r2SCAN+rVV10 run on manganese monophosphide [Cmcm] finished: electronic DOS in a window of about ±0.2 eV centered on the Fermi energy = 0.658 states/eV per atom, mean carrier speed at the Fermi energy = 2.104 10⁵ m/s
HSE run on Cd6Se5Te [P3m1] finished: computed Eg = 0.90 eV
LAK run on cubic dimagnesium silicide, applied [001]–[110] shear of +3% finished: ΔE vs. the undeformed cell = 3.247 meV atom⁻¹, shear stress component = 1.653 GPa
r²SCAN run on Ga2LaPdSi [Imm2] finished: heat of formation = -0.78 eV atom⁻¹
r²SCAN run on Mn3Ge [I4/mmm], +0.5% biaxial strain in the (100) plane (remark: not the ground state) finished: net magnetization = 2.38 μB per atom [expt.: unstrained Mn3Ge (D0_22, I4/mmm): saturation moment per atom 0.23 μB (298 K, composition Mn3.4Ge)]
r2SCAN+D3(BJ) run on PtSe2Te2Zr [P3m1], -0.75% axial strain in the [11-20] direction finished: frequency of the lowest Γ-point optical mode (negative values denote imaginary frequencies) = 26.95 cm-1
r²SCAN run on strontium selenate [I41/amd] finished: frequency of the lowest Γ-point optical mode (negative values denote imaginary frequencies) = 64.47 cm-1, average lattice thermal conductivity at 300 K = 4.951 W/(m K), in-plane (⊥ c) lattice thermal conductivity at 300 K = 3.734 W/(m K), phonon thermal conductivity along the c-axis at 300 K = 7.384 W/(m K), mean κ_lat of the monoisotopic crystal at T = 300 K = 4.987 W/(m K)
r²SCAN run on alpha-ThSi2-type lanthanum disilicide finished: lattice constant a = 4.388 Å, unit-cell parameter c = 13.63 Å, density = 4.938 g/cc, mean nearest-neighbour (NN) spacing = 2.603 Å [expt.: a = 4.31 Å, density 5 g/cm³ (tetragonal, ThSi2 type)]
r²SCAN run on BaFCl [P4/nmm] (remark: without LO-TO splitting) finished: ω_max(Γ) = 284 cm-1
rev-vdW-DF2 run on Ca3InN [Pm-3m] finished: computed Eg = 0.00 eV
SevenNet-0 (machine-learned potential) run on Ag2InLaO4 [P-3m1] finished: V/N = 17.7 Å³ per atom
BEEF-vdW run on IrRuW2 [P4/mmm] finished: V/N = 15.2 Å³ per atom
r²SCAN run on LaRhBiO6 [P312] finished: density = 6.964 g/cc, mean nearest-neighbour (NN) spacing = 2.047 Å, lattice constant a = 5.404 Å, unit-cell parameter c = 5.156 Å, average nearest-neighbor distance at the 6-coordinate Rh site = 1.978 Å
r²SCAN run on trilead tetraoxide [Pbam], (100) biaxial strain, ε = -0.75% finished: ΔE vs. the undeformed cell = 0.956 meV atom⁻¹, direction-averaged in-plane stress σip (positive for tension) = -1.217 GPa
r²SCAN run on Cr2MnMo3V6 [Cmmm], +1.2% axial strain in the [010] direction finished: frequency of the lowest Γ-point optical mode (negative values denote imaginary frequencies) = 149.1 cm-1
WC run on As2BaOTi2 [P4/mmm] finished: electronic DOS in a window of about ±0.4 eV centered on the Fermi energy = 0.587 states/eV per atom
HSE run on cadmium germanium diphosphide chalcopyrite, (110) biaxial strain, ε = -2% finished: computed Eg = 1.80 eV [expt.: unstrained CdGeP2 (I-42d): band gap 1.8 eV]
HSE run on Ge4Ni2TiZr [P4mm], pressurized to 20 GPa finished: computed Eg = 0.00 eV
GGA-PBEsol run on burnt lime finished: V/N = 13.6 Å³ per atom [expt.: volume 13.92 Å³/atom (298 K, diffraction)]
PET-MAD-S 1.6 (machine-learned potential) run on B3 beryllium monosulfide, (110) biaxial strain, ε = +2% finished: frequency of the lowest Γ-point optical mode (negative values denote imaginary frequencies) = 531.2 cm-1
optB88-vdW run on SrSnSSe [Pmm2] finished: V/N = 28.7 Å³ per atom
LDA run on As2BaSr2 [P-3m1] (remark: doubtful) finished: orientationally averaged effective hole mass (harmonic average) = 0.542 m0
OFR2 run on ZrNiGe [P4/nmm] finished: V/N = 15.6 Å³ per atom
HSE run on AsBiCaO6 [P312] finished: computed direct band gap = 3.423 eV, orientationally averaged effective hole mass (harmonic average) = 4.493 m0